Task: estimate the r2SCAN meta-GGA result for NaCl-type indium(III) arsenide.
Answer: cell volume per atom 23 A^3/atom
Experiment gives InAs (F-43m) a volume of 27.79 Å³/atom (diffraction).

Q: What does DFT (PBE) give for CuLiBr2 (space group P4/mmm, No. 123)?
A: The cell volume per atom is 20 A^3/atom.